Calculated properties

When unstrained Mo (Im-3m) is measured, the band gap is 0 eV (a metal, no gap). Within r2SCAN+D3(BJ), body-centered cubic molybdenum ((110)-plane biaxial strain: -0.8%) is found to have a computed electronic band gap of 0.00 eV.
HgPb3Se2Te2 in R-3m was studied in PET-OMAD-S (machine-learned potential), where its second-order elastic constant C11 equals 47.41 GPa, its second-order elastic constant C12 equals 61.08 GPa, its second-order elastic constant C13 equals 37.73 GPa, its second-order elastic constant C33 equals 72.70 GPa and its second-order elastic constant C44 equals -7.06 GPa.
Within PBEsol+SOC, InLu2 in P6_3/mmc is found to have a DOS near EF (about ±0.2 eV) of 1.150 states/eV per atom.
Ga2Ti5W in I4/mmm was studied in HSE, where its computed electronic band gap equals 0.00 eV.
Within TASK, F6GaY in Fm-3m (remark: doubtful) is found to have a CBM effective mass of 0.73 m_e.
Within SevenNet-l3i5 (machine-learned potential), SrPt2Cd3 in P6/mmm (remark: without LO-TO splitting) is found to have a maximum zone-center phonon frequency (no LO-TO splitting) of 183 cm^-1.
Within GGA-PBEsol, ordered Mg0.2Cd0.8Se in I-4m2 is found to have a second-order elastic constant C13 of 45.39 GPa, a second-order elastic constant C33 of 61.36 GPa, a second-order elastic constant C44 of 22.27 GPa, an isotropic Poisson ratio (VRH) of 0.365, a polycrystalline longitudinal sound velocity of 3.714 km/s and a polycrystalline transverse sound velocity of 1.713 km/s.
AlAs3Ga3N in Pmm2 was studied in r²SCAN, where its lowest zone-centre optic mode frequency (negative when imaginary) equals 68.72 cm^-1.
As2Ga2InSb in Cm was studied in r²SCAN (remark: without LO-TO splitting), where its maximum zone-center phonon frequency (no LO-TO splitting) equals 258 cm^-1.
In experiments on unstrained Bi2SeTe2 (R-3m), the highest zone-centre phonon is 154.7 cm⁻¹ (4 K, Raman scattering). Within r2SCAN+D3(BJ), tetradymite-type Bi2SeTe2 in R-3m (+3% axial strain in the [1-100] direction) (remark: without LO-TO splitting) is found to have a maximum zone-center phonon frequency (no LO-TO splitting) of 151 cm^-1.
monoclinic aluminum niobate in C2/m ((001)-plane biaxial strain: -2%) was studied in r²SCAN (remark: without LO-TO splitting), where its maximum zone-center phonon frequency (no LO-TO splitting) equals 941 cm^-1.
As2BiIn4N in I-4 was studied in LDA, where its cell volume per atom equals 25.7 Å^3/atom.